With HSE06 hybrid DFT, we obtain for ordered Sr₀.₅Ca₀.₅O₂ in #5 (under biaxial strain of +3% in the (001) plane, other dimensions fixed) a calculated minimum direct band gap of 5.427 eV, a strain-induced change in total energy of 13.54 meV per atom and a mean in-plane normal stress in the tension-positive convention of 5.134 GPa. Calculations on As₂Te₅ in #43 with DFT (PBEsol) (remark: doubtful: the gap is so narrow that the bands may be inverted) yield a reciprocal of the direction-averaged inverse hole effective mass of 0.319 m₀. With r2SCAN meta-GGA, we obtain for Ba₂BN₂Cl in #166 an average volume per atom of 24.4 A^3/atom. With DFT (PBEsol), we obtain for AsNO in Cc an average volume per atom of 15.0 A^3/atom. Experiment gives Mg2SiO4 (Pnma) a volume of 10.33 Å³/atom (298 K, diffraction). Calculations on Mg₂SiO₄ in #164 with rigid-ion Morse (force field) yield an average volume per atom of 10.8 A^3/atom. Calculations on Zn₂YGe in #123 (+0.8% (001) biaxial strain) with r2SCAN meta-GGA yield a perpendicular strain ε_⊥ along the (001) normal of -0.441 %. With vdW-DF3-opt2, we obtain for Ca2CdSe3 in Immm (remark: doubtful: the gap is so narrow that the bands may be inverted) an electron band mass of 0.22 m₀. With r2SCAN+rVV10, we obtain for Ta2V2WMn in P4mm an average volume per atom of 14.7 A^3/atom. With CAM-B3LYP, we obtain for Al₂InP₂Sb in #44 a calculated minimum direct band gap of 3.586 eV. With r2SCAN meta-GGA, we obtain for CdFrICl₂ in #123 an electron band mass of 0.21 m₀. With AM05, we obtain for InGa3P2As2 in R3m (+3.38% shear strain between [0001] and [1-100]) (remark: doubtful: the gap is so narrow that the bands may be crossed or inverted) a calculated energy gap of 0.11 eV. With DFT-LDA, we obtain for Sn₂AuNi₂ in #156 a lowest zone-centre optic mode frequency (negative when imaginary) of 65.00 cm^-1.